Simulation summary

r2SCAN gives scheelite-type YVO4 (I41/a) a volume per atom of 11.8 Å^3/atom. Experimentally, YVO4 (I41/amd) has a volume of 13.28 Å³/atom (diffraction). PBE predicts that hexagonal NaBaP (10-10) (P-62m, No. 189) (thickness t = 20.4 Å) (remark: doubtful: it includes the strain energy of another functional's geometry) has a surface energy σ of 0.55 J/m2. PBEsol predicts that CuPt-type InGaAs2 (11-20) (thickness t = 4.2 Å) has a VBM depth below vacuum of 5.20 eV. PBE+D3(BJ) gives monoclinic Ti2S3Se (Cm, No. 8) (remark: doubtful) a DOS near EF (about ±0.2 eV) of 0.305 states/eV per atom. r²SCAN+D3(BJ) gives tetragonal vanadyl molybdate (VMoO5) (P4/n, No. 85) a magnetization M of 0.14 μ_B/atom. PET-OMAD-S+D3(BJ) (machine-learned potential) gives a (110) slab of gallium monophosphide (GaP) (thickness t = 11.7 Å) a surface energy σ of 1.19 J/m2. As measured, it has a surface energy of 0.94 J/m² ((110) face, fracture energy, fracture experiments). PBE predicts that a neutral vacancy on the oxygen sublattice (V_O) (4-fold site) in tetragonal HfZr2TiO8 (P-42m, No. 111) (24-atom supercell, elemental reference states) has a ΔEf of 5.55 eV. MACE-MPA-0 (machine-learned potential) gives neutral cobalt on the niobium site (Co_Nb) in cubic TiNbCo4 (F-43m, No. 216) (24-atom supercell, elemental reference states) a ΔEf of 0.70 eV.